crystal; space group; case; method; result; experiment
TiSn3S8 (titanium tin sulfide); R-3m; -; SevenNet-l3i5 (machine-learned potential); "Hill-averaged shear modulus G_H 20.24 GPa; VRH Young's modulus 51.49 GPa; stiffness matrix element C11 67.27 GPa; stiffness matrix element C12 23.87 GPa; stiffness matrix element C13 20.30 GPa; stiffness matrix element C33 75.71 GPa"; -
B2 IrAl; -; -; CHGNet 0.3.0 (machine-learned potential); "Hill-averaged shear modulus G_H 58.83 GPa; VRH Young's modulus 162.3 GPa; stiffness matrix element C11 282.2 GPa; stiffness matrix element C12 194.9 GPa; stiffness matrix element C44 71.85 GPa; Voigt-Reuss-Hill Poisson ratio ν_VRH 0.379"; -
simple cubic Bi; Pm-3m; -; PET-MAD-S 1.6 (machine-learned potential); "Hill-averaged shear modulus G_H 23.24 GPa; VRH Young's modulus 59.81 GPa; stiffness matrix element C11 119.5 GPa; stiffness matrix element C12 10.27 GPa; stiffness matrix element C44 12.00 GPa; Voigt-Reuss-Hill Poisson ratio ν_VRH 0.286"; "Bi (R-3m): shear modulus = 12 GPa, Young's modulus = 31.7 GPa (in tension); Bi (α-As type, R-3m): Poisson's ratio = 0.33"
Al4PN3; P-43m; -; r2SCAN+D3(BJ); "Hill-averaged shear modulus G_H 96.05 GPa; VRH Young's modulus 241.8 GPa; stiffness matrix element C11 246.8 GPa; stiffness matrix element C12 127.0 GPa; stiffness matrix element C44 131.9 GPa; Voigt-Reuss-Hill Poisson ratio ν_VRH 0.259"; -
wurtzite HgTe; -; in the CdTe lattice; PET-MAD-S 1.6+D3(BJ) (machine-learned potential); "Hill-averaged shear modulus G_H 12.96 GPa; VRH Young's modulus 35.44 GPa; stiffness matrix element C11 63.22 GPa; stiffness matrix element C12 39.10 GPa; stiffness matrix element C13 29.53 GPa; stiffness matrix element C33 78.19 GPa"; unstrained HgTe (F-43m): shear modulus = 14.7 GPa, Young's modulus = 39.4 GPa (290 K, Hill average from single-crystal stiffnesses)
Li8GeO6; P63cm; -; rigid-ion Morse (force field); "Hill-averaged shear modulus G_H 40.64 GPa; VRH Young's modulus 108.1 GPa; stiffness matrix element C11 151.2 GPa; stiffness matrix element C12 79.77 GPa; stiffness matrix element C13 78.06 GPa; stiffness matrix element C33 178.7 GPa"; -
ZnSiO3; Imm2; -; MACE-MPA-0 (machine-learned potential); "Hill-averaged shear modulus G_H 94.46 GPa; VRH Young's modulus 243.7 GPa"; -
B2 MgRh; -; -; MACE-MPA-0 (machine-learned potential); "Hill-averaged shear modulus G_H 57.23 GPa; VRH Young's modulus 145.7 GPa; stiffness matrix element C11 162.8 GPa; stiffness matrix element C12 78.62 GPa; stiffness matrix element C44 70.28 GPa"; -
Ru3O; P-31c; -; PET-OMAD-S (machine-learned potential); "Hill-averaged shear modulus G_H 125.2 GPa; VRH Young's modulus 325.6 GPa; stiffness matrix element C11 533.7 GPa; stiffness matrix element C12 191.6 GPa; stiffness matrix element C13 156.6 GPa; stiffness matrix element C33 404.6 GPa"; -
NaAsSSe; R3m; -; DFT (PBE); "Hill-averaged shear modulus G_H 26.15 GPa; VRH Young's modulus 65.70 GPa; stiffness matrix element C11 92.58 GPa; stiffness matrix element C12 28.01 GPa; stiffness matrix element C13 24.53 GPa"; -
Mn-Co-Sn compound MnCoSn2; P6/mmm; -; MACE-MPA-0 (machine-learned potential); "Hill-averaged shear modulus G_H 65.84 GPa; VRH Young's modulus 161.7 GPa; stiffness matrix element C11 183.0 GPa; stiffness matrix element C12 65.29 GPa; stiffness matrix element C13 40.02 GPa; stiffness matrix element C33 235.7 GPa"; -
Cu2AlGaO4 (copper aluminum gallium oxide); P-3m1; -; DFT (PBEsol); "Hill-averaged shear modulus G_H 70.64 GPa; VRH Young's modulus 186.7 GPa; stiffness matrix element C11 267.8 GPa; stiffness matrix element C12 82.47 GPa; stiffness matrix element C13 102.4 GPa"; -